Simulation summary

When cubic TiWCo$_{4}$ [#216] is calculated with MACE-MPA-0 (machine-learned potential), the shear modulus (Hill average) is 80.86 GPa, the Young's modulus (Hill average) is 214.8 GPa, the elastic constant C11 is 299.9 GPa, the elastic constant C12 is 163.0 GPa, the elastic constant C44 is 90.37 GPa and the Poisson's ratio (Hill average) is 0.328.
We ran PET-OMat-S (machine-learned potential) on hexagonal YPtMg [#189] and found that its shear modulus (Hill average) is 28.58 GPa, its Young's modulus (Hill average) is 76.88 GPa, its elastic constant C11 is 114.4 GPa, its elastic constant C12 is 62.99 GPa, its elastic constant C13 is 69.20 GPa and its elastic constant C33 is 111.7 GPa.
As measured, CdSe (P63mc) has a shear modulus of 15.3 GPa, a Young's modulus of 41 GPa (polycrystal, 298 K), a C11 of 74.1 GPa, a C12 of 45.2 GPa (hexagonal, point group 6mm, single crystal), a C13 of 38.9 GPa and a C33 of 84.3 GPa (hexagonal, single crystal, 298 K). When wurtzite cadmium selenide [#186] is calculated with PET-OMAD-S (machine-learned potential), the shear modulus (Hill average) is 14.21 GPa, the Young's modulus (Hill average) is 39.02 GPa, the elastic constant C11 is 70.72 GPa, the elastic constant C12 is 44.69 GPa, the elastic constant C13 is 37.22 GPa and the elastic constant C33 is 82.01 GPa.
We ran SevenNet-l3i5+D3(BJ) (machine-learned potential) on monoclinic ordered Y$_{3}$Sc$_{0.5}$In$_{0.5}$N$_{4}$ [#12] and found that its shear modulus (Hill average) is 101.8 GPa and its Young's modulus (Hill average) is 254.3 GPa.
When KAsO2 [R-3m] is calculated with MACE-MPA-0 (machine-learned potential), the shear modulus (Hill average) is 45.49 GPa, the Young's modulus (Hill average) is 114.6 GPa, the elastic constant C11 is 166.9 GPa, the elastic constant C12 is 55.31 GPa, the elastic constant C13 is 41.21 GPa and the elastic constant C33 is 119.1 GPa.
We ran PET-OMAD-S+D3(BJ) (machine-learned potential) on monoclinic ordered Sb$_{2}$Se$_{1.5}$Te$_{1.5}$ [#10] and found that its shear modulus (Hill average) is 21.58 GPa and its Young's modulus (Hill average) is 56.43 GPa.
We ran MACE-MPA-0+D3(BJ) (machine-learned potential) on zinc-blende cadmium oxide and found that its shear modulus (Hill average) is 14.13 GPa, its Young's modulus (Hill average) is 40.37 GPa, its elastic constant C11 is 101.6 GPa, its elastic constant C12 is 90.93 GPa, its elastic constant C44 is 26.53 GPa and its Poisson's ratio (Hill average) is 0.429.
We ran PET-OMAD-S (machine-learned potential) on trigonal ordered Cd$_{0.5}$Mg$_{0.5}$Te [#156] and found that its shear modulus (Hill average) is 12.01 GPa, its Young's modulus (Hill average) is 32.54 GPa, its elastic constant C11 is 54.52 GPa, its elastic constant C12 is 31.73 GPa, its elastic constant C13 is 25.44 GPa and its elastic constant C33 is 61.61 GPa.
When cubic Ba$_{2}$PbSnO$_{6}$ [#225] is calculated with DFT (PBEsol), the shear modulus (Hill average) is 79.62 GPa, the Young's modulus (Hill average) is 198.2 GPa, the elastic constant C11 is 252.1 GPa, the elastic constant C12 is 68.29 GPa, the elastic constant C44 is 72.33 GPa and the Poisson's ratio (Hill average) is 0.245.
When wurtzite SiGe [P63mc] is calculated with PET-OMat-S (machine-learned potential), the shear modulus (Hill average) is 51.93 GPa, the Young's modulus (Hill average) is 125.4 GPa and the energy relative to the Cm structure is 14.25 meV/atom.
When trigonal ordered Sn$_{0.2}$Si$_{0.8}$C [#156] is calculated with PET-MAD-S 1.6 (machine-learned potential), the shear modulus (Hill average) is 148.8 GPa, the Young's modulus (Hill average) is 356.0 GPa, the elastic constant C11 is 417.3 GPa, the elastic constant C12 is 102.5 GPa, the elastic constant C13 is 59.19 GPa and the elastic constant C33 is 484.1 GPa.
When cubic Mo$_{6}$CoPt [#200] is calculated with MACE-MPA-0 (machine-learned potential), the shear modulus (Hill average) is 77.82 GPa, the Young's modulus (Hill average) is 213.3 GPa, the elastic constant C11 is 436.9 GPa, the elastic constant C12 is 193.0 GPa, the elastic constant C44 is 57.15 GPa and the Poisson's ratio (Hill average) is 0.370.
When monoclinic Ge$_{3}$CO$_{8}$ [#5] is calculated with MACE-MPA-0 (machine-learned potential), the shear modulus (Hill average) is 32.48 GPa and the Young's modulus (Hill average) is 74.47 GPa.
We ran SevenNet-l3i5 (machine-learned potential) on cubic Ba$_{2}$TiNbO$_{6}$ [#225] and found that its shear modulus (Hill average) is 80.71 GPa, its Young's modulus (Hill average) is 206.0 GPa, its elastic constant C11 is 259.9 GPa, its elastic constant C12 is 100.2 GPa, its elastic constant C44 is 81.26 GPa and its Poisson's ratio (Hill average) is 0.276.
When monoclinic TaTi$_{2}$N$_{3}$ [#8] is calculated with MACE-MPA-0 (machine-learned potential), the shear modulus (Hill average) is 143.1 GPa, the Young's modulus (Hill average) is 373.1 GPa, the Poisson's ratio (Hill average) is 0.303, the longitudinal speed of sound in a polycrystal is 7.648 km/s, the transverse speed of sound in a polycrystal is 4.063 km/s and the elastic Debye temperature is 623.8 K.
We ran DFT (PBEsol) on cubic perovskite rubidium magnesium fluoride and found that its shear modulus (Hill average) is 45.77 GPa, its Young's modulus (Hill average) is 113.2 GPa, its elastic constant C11 is 126.6 GPa, its elastic constant C12 is 44.39 GPa, its elastic constant C44 is 49.18 GPa and its highest zone-centre vibration of the computed cell is 453.7 cm⁻¹.